HfW₃C₄ [No. 2], Zr replacing W (site 2 of 2), sublattice concentration 1/12
functional: r2SCAN
unit-cell parameter a: 3.139 Å
length of lattice vector b: 5.420 Å
lattice parameter c: 5.485 Å
mean dopant–neighbour distance over the 6 closest atoms: 2.270 Å
ΔV_atom/V_atom: 1.446 %

ordered W₀.₂Mo₀.₈S₁.₆Se₀.₄ [No. 8], Fe replacing Mo (site 3 of 4), sublattice concentration 1/12
functional: r²SCAN+D3(BJ)
unit-cell parameter a: 5.530 Å
length of lattice vector b: 3.192 Å
lattice parameter c: 31.16 Å
mean dopant–neighbour distance over the 6 closest atoms: 2.380 Å
ΔV_atom/V_atom: -0.322 %

Ti₄TaN₄ [No. 87]
functional: r2SCAN
unit-cell parameter a: 6.682 Å
lattice parameter c: 4.284 Å

Sc5S7 [C2/m], Se substituting for S (site 4 of 4), 1 in 21
functional: r2SCAN
unit-cell parameter a: 12.09 Å
length of lattice vector b: 3.589 Å
lattice parameter c: 11.08 Å
mean dopant–neighbour distance over the 5 closest atoms: 2.729 Å
ΔV_atom/V_atom: 0.675 %

ZrReSe₄, isolated sheet
functional: r2SCAN
unit-cell parameter a: 6.985 Å
length of lattice vector b: 12.27 Å
geometric thickness (center to center of the outermost atoms): 3.590 Å

MnFe₂Cd [No. 123]
functional: r2SCAN
unit-cell parameter a: 3.825 Å
lattice parameter c: 4.016 Å

SnSi₂As₄ [No. 111]
functional: r2SCAN
unit-cell parameter a: 5.405 Å
lattice parameter c: 5.718 Å

Rb₂AgNiF₆ [No. 225]
functional: r2SCAN
unit-cell parameter a: 8.416 Å
ρ_calc: 5.032 g/cm3
average nearest-neighbor distance: 2.177 Å
shortest interatomic distance: 1.934 Å

PtPd₄ [No. 87]
functional: r2SCAN
unit-cell parameter a: 6.189 Å
lattice parameter c: 3.906 Å
ρ_calc: 13.78 g/cm3
average nearest-neighbor distance: 2.758 Å
shortest interatomic distance: 2.757 Å

6H-Ba₃SrTa₂O₉
functional: HSE06
unit-cell parameter a: 6.075 Å
lattice parameter c: 15.52 Å
measured: a = 6.078, c = 15.336 Å (diffraction)

CsPbIrH₆ [No. 156]
functional: r2SCAN
unit-cell parameter a: 5.155 Å
lattice parameter c: 6.131 Å

Cd₂GeAs₄ [No. 62], Pb replacing Cd, sublattice concentration 1/8
functional: r2SCAN
unit-cell parameter a: 7.218 Å
length of lattice vector b: 7.481 Å
lattice parameter c: 13.06 Å
mean dopant–neighbour distance over the 4 closest atoms: 2.923 Å
ΔV_atom/V_atom: 1.452 %

Rb₂CN₂ [No. 12]
functional: r2SCAN
unit-cell parameter a: 6.082 Å
length of lattice vector b: 5.988 Å
lattice parameter c: 5.979 Å

Ti₆FeIn₂ [No. 189], Zr replacing Ti (13-fold site), sublattice concentration 1/18
functional: r2SCAN
unit-cell parameter a: 7.653 Å
lattice parameter c: 3.153 Å
mean dopant–neighbour distance over the 13 closest atoms: 3.054 Å
ΔV_atom/V_atom: 1.454 %

IrCo2NiGa4 [R-3m]
functional: r2SCAN
unit-cell parameter a: 4.133 Å
lattice parameter c: 20.26 Å
ρ_calc: 10.77 g/cm3
average nearest-neighbor distance: 2.475 Å
shortest interatomic distance: 2.457 Å

Y₂Pd₂Au [No. 127]
functional: r2SCAN
unit-cell parameter a: 7.515 Å
lattice parameter c: 3.736 Å
ρ_calc: 9.249 g/cm3
average nearest-neighbor distance: 2.805 Å
shortest interatomic distance: 2.740 Å